First-principles data

Crystal & Symmetry & Case & Functional & Remark & Calculated direct gap E_g,dir [eV] & experiment \\
\hline
K2ClBr & R-3m & (11-20) surface, 4.4 Å film & LDA & - & 4.280 & - \\
MoTe₄Br & P-1, no. 2 & - & HSE06 & - & 1.247 & - \\
GeO2 & - & (101) film, about 7 Å thick, with Se for the outermost O & HSE06 & - & 1.581 & - \\
LiBiI4 & Imma & (110) surface, 6.3 Å film & HSE06 & doubtful: differences from other cells or methods may come from unequal k-meshes, smearings or other settings & 3.030 & - \\
KNaTe & Pnma & - & HSE06@PBE & - & 2.679 & - \\
SnSi₂Ge₃ & I-4m2, no. 119 & (100) surface, H-terminated 6.1 Å slab & GLLB-SC & - & 1.661 & - \\
indium(I) iodide (InI) & - & thin film exposing the (010) face, roughly 12 angstroms thick & r2SCAN & - & 1.779 & - \\
zinc-blende tantalum carbide & - & (110) surface, 6.8 Å slab & PBEsol & doubtful: the gap is so narrow that the bands may be crossed or inverted & 0.155 & - \\
W₃S₄Se₂ & Cm, no. 8 & 2D sheet, 4 ML & HSE06+D3(BJ) & doubtful & 1.204 & - \\
ordered PbS₀.₈Se₀.₂ & R-3m, no. 166 & (11-20) surface, 4.2 Å slab & PBEsol & - & 1.704 & - \\
monoclinic zirconia & - & - & HSE06 & - & 5.325 & smallest direct gap 5.3 eV (monoclinic, electron energy loss spectroscopy) \\
hexagonal sodium bismuthide & P6₃/mmc, no. 194 & (0001) surface, 19.3 Å slab & HSE06 & - & 0.409 & Na3Bi (P63/mmc): band gap 0.36 eV (film, 1 layer, 5 K, scanning tunnelling spectroscopy) \\
ordered W₀.₅Mo₀.₅S₂ & Pmmn, no. 59 & 2D sheet, 2 ML & r2SCAN+rVV10 & - & 1.790 & bulk W0.5Mo0.5S2 (alloy, P63/mmc): smallest direct gap 1.86 eV (300 K, A exciton transition energy, exciton binding not added) \\
orthorhombic silver sulfate & Fddd, no. 70 & (010) surface, 11.3 Å slab & HSE06@PBE & - & 3.210 & - \\
BeZnO2 & P3m1 & (11-20) surface, 4.5 Å film & HSE06@PBE & - & 4.423 & - \\
rhombohedral antimony selenide & - & 2D sheet, 3 ML & r2SCAN+rVV10 & - & 0.265 & bulk Sb2Se3 (phase not stated): smallest direct gap 1.17 eV (polycrystal, stoichiometric) \\